Simulation summary

RPBE gives tetragonal Bi$_{8}$Zn$_{3}$La$_{4}$(101) surface (space group I$\bar{4}$2m) (remark: on (101), next to Bi, La and Zn) a dissociative chemisorption energy of H$_{2}$ with fragments on neighbouring sites at the RPBE level of 0.36 eV. r²SCAN gives the (101) surface of ZrCoGe (space group Pnma) a surface formation energy of 1.71 J/m². r²SCAN+rVV10 predicts that orthorhombic Rb$_{3}$OCl (space group Pnma) has a formation energy of -1.56 eV atom⁻¹. the study of a defect in DD-RSH-CAM (with r²SCAN's lattice and size correction) gives interstitial H in Bi2ZnO5 (space group Pbca) a defect acceptor ionization energy E$_{A}$ − E$_{V}$ from DD-RSH-CAM of 1.82 eV, a DD-RSH-CAM depth of the defect's deepest level from the nearer band edge of 0.37 eV, a DD-RSH-CAM donor level of H$_{i}$ below the conduction band minimum of 0.37 eV and a H⁺ interstitial formation energy for E$_{F}$ at the top of the valence band (DD-RSH-CAM, chemical potential set by H$_{2}$ gas) of -2.55 eV. HSE gives orthorhombic AuCs$_{3}$Ge$_{4}$ (space group Pmmn) a computed band gap E$_{g}$ of 1.31 eV. r²SCAN gives tetragonal Al$_{2}$Ag$_{4}$Y (space group I4/mmm) a bulk elastic modulus of 102 GPa. r²SCAN+rVV10 predicts that orthorhombic Al$_{2}$CuIr (space group Cmme) has an elongation ratio of the Wulff shape of 1.08, an equilibrium morphology flatness of 1.1, a percentage of total facet area from the dominant form in the equilibrium morphology of 34 %, a weighted surface energy γ̄ (Wulff shape) of 2.16 J/m², a formation energy E$_{f}$ of 5 nm NPs of -0.479 eV atom⁻¹ and an equilibrium morphology sphericity of 0.95. r²SCAN gives cubic TiZr$_{3}$ (space group Pm$\bar{3}$m) a calculated density of 6.06 g/cc, a formation energy with respect to competing phases of 102 meV per atom, a cohesive energy (E$_{coh}$) of 5.34 eV atom⁻¹ and a DOS at the Fermi level of 1.32 per eV per atom. rev-vdW-DF2 gives Ga8Ge3SbBr32 (space group C2/m) a formation energy of -0.70 eV atom⁻¹. the study of a defect (r²SCAN, against HSE06's band edges) predicts that Ag on the Mg site in monoclinic Mg$_{2}$Si$_{2}$As$_{3}$P (space group C2) has a formation energy of the defect with the Fermi level at mid-gap, under growth conditions that favour it of 0.59 eV and a defect formation energy at mid-gap on the lowest-energy site under the most favorable growth conditions of 0.59 eV. the study of a defect (r²SCAN+rVV10, against HSE06's band edges) predicts that a vacant S site in tetragonal BiOS (space group I4/mmm) has a formation energy of the defect with the Fermi level at mid-gap, under growth conditions that favour it of 0.28 eV. r²SCAN gives orthorhombic AlGaCo (space group Pnma) a modulus of rigidity of 69 GPa and an E of 172 GPa. the study of adsorption in HSE06+D4 (starting from r²SCAN's structures) predicts that the (111) surface of KNaGdNbO5 (space group P4/nmm) has a ΔE$_{ads}$(OH) at the HSE06-D4 level of 1.08 eV. HSE gives orthorhombic Pr$_{2}$CN$_{3}$Br (space group Cmmm) (remark: 4f moments left out) a net magnetization of 0.00 μ_B/atom. RPBE predicts that monoclinic Pd$_{16}$B$_{3}$(10$\bar{1}$) surface (space group C2/c) has a surface formation energy of 1.20 J/m². r²SCAN predicts that orthorhombic TaHfB$_{3}$(131) surface (space group Cmcm) (slab: large) has a DFT-r2SCAN OH adsorption energy of -1.671 eV. HSEsol predicts that monoclinic In$_{31}$BiTe$_{32}$S$_{16}$ (space group Cm) has a formation energy of -0.45 eV atom⁻¹. r²SCAN+D4 gives rhombohedral ThTbC (space group R3m) a calculated density of 9.33 g/cc, a formation energy with respect to competing phases of 4 meV per atom and a DOS at the Fermi level of 0.29 per eV per atom. HSE predicts that Dion–Jacobson perovskite Nb$_{3}$Sr$_{2}$RbO$_{10}$ has a computed E$_{g}$ (direct) of 3.35 eV and a computed electronic band gap E$_{g}$ with SOC included of 2.91 eV. r²SCAN+rVV10 predicts that monoclinic RhHg$_{7}$Cu$_{16}$Si$_{8}$Te$_{24}$S$_{8}$ (space group Cm) has a mean atomic volume of 24.9 Å3/atom. r²SCAN+rVV10 gives monoclinic Zr$_{5}$N$_{2}$(21$\bar{1}$) surface (space group C2/c) a surface formation energy of 2.27 J/m². r²SCAN predicts that a neutral vacant O site in monoclinic ScCd$_{2}$SbO$_{6}$ (space group P2$_{1}$/c) (μ_O at the O-rich limit) has a defect formation enthalpy ΔH$_{f}$ of 4.08 eV. r²SCAN predicts that tetragonal Ni$_{3}$Fe$_{2}$ (space group I4/mmm) has a highest magnetic moment on any atom of 2.96 Bohr magnetons, a spontaneous magnetization of 1.64 T, an absolute spin polarisation at the Fermi level of 55 % and a magnetic energy difference ΔE = E$_{other}$ − E$_{FM}$ (lowest-energy other order) of 31 meV per magnetic atom. Experiment gives Fe0.4Ni0.6 (alloy, Fm-3m) a saturation moment per atom of 1.5 μB (magnetisation). r²SCAN gives monoclinic In$_{3}$PdCa$_{2}$(001) surface (space group Cm) a surface formation energy of 0.72 J/m². r²SCAN gives Ti3SnO8 (space group Immm) an energy of the self-trapped electron level below the conduction band edge of 0.82 eV, an E$_{ST}$ (electron) of 0.13 eV and an electron self-trapping energy at a metal or metalloid site of 0.13 eV. r²SCAN+U predicts that cubic NiO(100) surface has a surface formation energy of 1.14 J/m². the study of a defect (r²SCAN+rVV10, against HSE06's band edges) predicts that interstitial N in cristobalite-like GeSe2 (space group I-42d) has a formation energy of the defect with the Fermi level at mid-gap, under growth conditions that favour it of 3.18 eV and an interstitial formation energy at mid-gap (elemental reference) of 2.15 eV. r²SCAN gives triclinic RbCO$_{2}$N$_{6}$ (space group P$\bar{1}$) a modulus of rigidity of 7 GPa and an E of 19 GPa. r²SCAN+U predicts that trigonal Ti$_{3}$NiZnMgO$_{9}$ (space group P3) (remark: the magnetic order is undecided) has a highest magnetic moment on any atom of 1.69 Bohr magnetons, a spontaneous magnetization of 0.00 T and a magnetic energy difference ΔE = E$_{other}$ − E$_{FM}$ (lowest-energy other order) of 0.0 meV per magnetic atom. r²SCAN predicts that the (11-20) surface of MgPd6Al8 (space group R-3) has a surface formation energy of 1.45 J/m². r²SCAN+rVV10 gives tetragonal In$_{2}$Cd$_{5}$Te$_{8}$(213) surface (space group I$\bar{4}$m2) (remark: perhaps lowered by a distortion) a surface formation energy of 0.46 J/m². HSE gives Gd2ZrO5 (space group C2/c) a mean atomic volume of 14.0 Å3/atom.